First-principles data

compound  space group  functional  remark  result  experiment
Sr2YPuO6  P21/c  HSE06  -  calculated least direct gap 3.11 eV  -
LiCaBi  P-62m  r²SCAN+rVV10  -  calculated least direct gap 1.08 eV; calculated band gap with spin-orbit coupling 0.56 eV  -
melilite-type Be$_2$Y$_2$GeO$_7$  -  HSE06  -  calculated least direct gap 6.44 eV; calculated band gap with spin-orbit coupling 6.42 eV  -
MoNdBa$_2$O$_6$  #12  HSE06  4f levels left out  calculated least direct gap 1.32 eV  -
NiKPO$_4$  #148  HSE06  -  calculated least direct gap 5.58 eV  -
Cr$_2$NiCsO$_8$  #2  r²SCAN+U  -  calculated least direct gap 0.72 eV  -
C6H6CeNO8S  P-1  HSE06  -  calculated least direct gap 2.82 eV  -
SmCs$_3$F$_6$  #12  HSE06  4f levels left out  calculated least direct gap 8.02 eV  -
SrLi$_2$Rb$_2$F$_7$  #12  HSE06  -  calculated least direct gap 0.99 eV  -
RbLiBe2Br6  R-3  HSE06  -  calculated least direct gap 6.05 eV; calculated band gap with spin-orbit coupling 5.94 eV  -
NiSi$_4$P$_4$  #1  HSE06  -  calculated least direct gap 0.88 eV; calculated band gap with spin-orbit coupling 0.13 eV; calculated least direct gap with spin-orbit coupling 0.86 eV  -
V$_2$ZrSrO$_8$  #164  HSE06  -  calculated least direct gap 4.56 eV; calculated band gap with spin-orbit coupling 4.54 eV  -
C$_8$H$_{18}$N$_8$O$_4$S$_2$  #14  HSE06  -  calculated least direct gap 4.46 eV; calculated band gap with spin-orbit coupling 4.40 eV  -
Cd$_2$BiLuO$_6$  #148  r²SCAN  -  calculated least direct gap 1.55 eV; calculated band gap with spin-orbit coupling 1.45 eV  -
CaGeF$_6$  #148  r²SCAN  -  calculated least direct gap 7.53 eV  -
Ca2GeTe4  Pnma  HSE06  -  calculated least direct gap 1.65 eV; calculated band gap with spin-orbit coupling 1.26 eV; calculated least direct gap with spin-orbit coupling 1.37 eV  -
Zn$_4$B$_6$O$_{12}$Te  #217  HSE06  -  calculated least direct gap 6.05 eV; calculated band gap with spin-orbit coupling 5.90 eV; calculated least direct gap with spin-orbit coupling 5.90 eV  -
CrSc$_3$O$_6$  #148  HSE06  -  calculated least direct gap 4.79 eV  -
FeCa$_2$AsO$_6$  #99  HSE06  -  calculated least direct gap 4.03 eV  -
defect pyrochlore Fe$_2$CsF$_6$  #62  r²SCAN+U  -  calculated least direct gap 0.83 eV  -
InSiO$_3$  #162  HSE06  -  calculated least direct gap 4.35 eV; calculated band gap with spin-orbit coupling 4.36 eV  -
TeO$_2$  #15  GW (G0W0 from r²SCAN)  -  calculated least direct gap 5.30 eV; quasiparticle weight at valence top 0.78; quasiparticle weight at conduction bottom 0.82; calculated band gap with spin-orbit coupling 4.23 eV; calculated least direct gap with spin-orbit coupling 5.26 eV  TeO2 (alpha-TeO2 (paratellurite), P41212): smallest direct gap = 3.79 eV (powder, diffuse reflectance spectroscopy); TeO2 (α, P41212): optical gap = 3.75 eV
PdKRbSe$_2$  #44  HSE06  -  calculated least direct gap 2.42 eV; calculated band gap with spin-orbit coupling 1.73 eV  -
C$_{14}$H$_{18}$N$_4$  #7  HSE06  -  calculated least direct gap 3.67 eV; calculated band gap with spin-orbit coupling 3.62 eV  -